[MACE-MPA-0 (machine-learned potential)] NiPd (P4mm): energy of formation = 0.02 eV/atom
[PBEsol] sodium yttrium fluoride (R-3m): energy of formation = -3.67 eV/atom; vs lab value: NaYF4 (alloy, P-6): formation enthalpy -2311 kJ/mol (298 K, oxide melt solution calorimetry)
[PBE] GaTaCGe (P3m1) (remark: doubtful: it includes the strain energy of another functional's geometry): energy of formation = 0.61 eV/atom
[LAK] PbCaTi2O6 (Cmcm): energy of formation = -3.05 eV/atom
[PBEsol] Sr2HfSnO6 (P4/mmm): energy of formation = -2.85 eV/atom
[SCAN] ordered Ba0.5Sr0.5Hf0.5Zr0.5O3 (F-43m): energy of formation = -3.71 eV/atom
[PBE] WC-type vanadium nitride (P-6m2): energy of formation = -1.16 eV/atom; vs lab value: VN (B1, Fm-3m): formation enthalpy -217.3 kJ/mol, or -1.126 eV/atom
[PBEsol] Sr2BN2Br (R-3m): energy of formation = -1.49 eV/atom